DFT results

r²SCAN gives gamma-MgH2 (Pbcn) (+1.6% uniaxial strain along [010]) a V/N of 9.9 Å3/atom. In the lab, unstrained MgH2 (P42/mnm) shows a volume of 10.27 Å³/atom (diffraction).
PBEsol predicts that La5AgS8 (I-4, tetragonal) (+0.8% biaxial strain parallel to (100)) has a V/N of 22.8 Å3/atom.
HSE06 predicts that La2TiZnAs2O2 (P-4m2, tetragonal) (ε_[100] = +0.75%, uniaxial) has a V/N of 19.2 Å3/atom.
Vashishta (force field) gives SiO2 (Ama2) (at 4 GPa) a V/N of 12.9 Å3/atom. When SiO2 (P3221) at ambient pressure is measured, the volume is 12.57 Å³/atom (diffraction).
r²SCAN gives Pd2CdIn5 (Amm2, orthorhombic) (under 1 GPa) a V/N of 21.1 Å3/atom.
rev-vdW-DF2 gives Mo3NbSe8 (P-6m2, hexagonal) a V/N of 20.7 Å3/atom.
PBEsol predicts that CdSnBr6 (P3, trigonal) has a V/N of 30.4 Å3/atom.
SOGGA gives Fe3Sn (P63/mmc, hexagonal) (parallel (FM) spin order) a V/N of 13.1 Å3/atom. In experiments on Fe3Sn (P63/mmc), the volume is 13.98 Å³/atom (diffraction).
PBEsol predicts that FeAlGe (I4mm, tetragonal) has a V/N of 12.9 Å3/atom.
r²SCAN predicts that PtGeTe (Pca21) has a V/N of 20.9 Å3/atom.
HSE06 predicts that V2CoIrSi2 (P-4m2, tetragonal) (ε_[110] = +2%, uniaxial) has a V/N of 14.2 Å3/atom.
PET-OMat-S (machine-learned potential) predicts that TiRuRhB (F-43m) has a V/N of 12.3 Å3/atom.
r²SCAN predicts that InBiSe2 (C2/m, monoclinic) has a V/N of 30.9 Å3/atom.
LDA predicts that NbV4Rh (F-43m, cubic) has a V/N of 13.5 Å3/atom.
HISS+SOC predicts that LuZr4TiGe4 (P4/m, tetragonal) has a V/N of 19.2 Å3/atom.
r²SCAN predicts that CsGdSeS (P2/m, monoclinic) has a V/N of 31.6 Å3/atom.
HSE06 predicts that YCuSi (P63/mmc, hexagonal) has a V/N of 18.7 Å3/atom. In the lab, it shows a volume of 18.49 Å³/atom (diffraction).
PBEsol predicts that Y4N2STeSe (P-1, triclinic) (80% unlike-species pairs, P-1 ordering) has a V/N of 22.3 Å3/atom.
PBEsol predicts that silver gallium telluride (I-42d, tetragonal) (ε_[110] = +0.5%, uniaxial) has a V/N of 29.9 Å3/atom. As measured, unstrained AgGaTe2 (I-42d) has a volume of 29.51 Å³/atom (diffraction).
rMS-RPBEl gives LaPtGa2 (Cmmm, orthorhombic) a V/N of 21.3 Å3/atom.
PBEsol gives rhombohedral Lu6MoO12 (R-3) a V/N of 12.6 Å3/atom.
WC predicts that Heusler ZrPd2In has a V/N of 17.5 Å3/atom.
MACE-MPA-0 (machine-learned potential) gives Ca2YS3 (P-3m1, trigonal) a V/N of 22.5 Å3/atom.
PBEsol predicts that NbIr2Rh (Cmcm) has a V/N of 14.5 Å3/atom.
r²SCAN predicts that CsMg3CdAs3 (Pmm2, orthorhombic) has a V/N of 27.2 Å3/atom.
PET-OMAD-S (machine-learned potential) gives Sc5Ga3 (P63/mcm, hexagonal) a V/N of 20.3 Å3/atom.
PET-OMat-S (machine-learned potential) gives BaIn (Cmcm, orthorhombic) (remark: doubtful: it relaxed to a cell whose proportions differ from the given one's by over 8%) a V/N of 41.9 Å3/atom.
HSE06 predicts that strontium stannate (Imma, orthorhombic) has a V/N of 13.2 Å3/atom. As measured, SrSnO3 (Pnma) has a volume of 13.07 Å³/atom (diffraction).
r²SCAN gives LaGaAsBi (C2221) (at 1 GPa) a V/N of 26.3 Å3/atom.
PBEsol predicts that Sr2ZrIrO6 (C2/m, monoclinic) (under 4 GPa) has a V/N of 12.6 Å3/atom.
PBEsol+D3 predicts that CF5NS2 (P-1, triclinic) (under 1.5 GPa) has a V/N of 12.3 Å3/atom. Measurements on CF5NS2 (P-1) at ambient pressure find a volume of 15.72 Å³/atom (diffraction).
rVV10 gives CH3N3O2Se (P-1, triclinic) a V/N of 11.8 Å3/atom.